Simulation summary

At the PW91 level, AgScP2O7 [#119] (P = 2.5 GPa) shows a volume of 11 Å³/atom.
According to PBEsol, TeSe [#5] (C2 site ordering, fraction of unlike pairs = 100%) has a volume of 28 Å³/atom.
According to PET-OMat-S (machine-learned potential), ordered CuTlS0.5Se1.5 [#5] has a volume of 26 Å³/atom.
According to MACE-MPA-0 (machine-learned potential), ordered Ba0.5Sr0.5Hf0.5Zr0.5O3 [#216] has a volume of 15 Å³/atom.
At the GFN1-xTB (tight binding) level, ordered Ge0.375Si0.625 [#6] shows a volume of 23 Å³/atom.
At the PBE level, LaLuSc2O6 [P-3m1] shows a volume of 14 Å³/atom.
At the MACE-MPA-0+D3(BJ) (machine-learned potential) level, ordered CoGe0.25Si0.75 [#146] (uniaxially strained by -1% along [11-20]) shows a volume of 11 Å³/atom.
At the PBE level, HfCrW [#74] shows a volume of 17 Å³/atom.
At the PBEsol level, LaGa2 [#191] (+0.75% (0001) biaxial strain) shows a volume of 23 Å³/atom. In experiments on unstrained LaGa2 (P6/mmm), the volume is 23.79 Å³/atom (diffraction).
At the LAK level, ordered Sn0.5Ge0.25Si0.25 [#115] (uniaxially strained by +1% along [110]) shows a volume of 30 Å³/atom.
At the MACE-MPA-0 (machine-learned potential) level, Sr2ZrRuO6 [#127] (uniaxially strained by +2% along [110]) shows a volume of 14 Å³/atom.
According to LDA, rock-salt HfN (+1.5% (001) biaxial strain) has a volume of 11 Å³/atom. When unstrained HfN (Fm-3m) is measured, the volume is 11.53 Å³/atom (diffraction).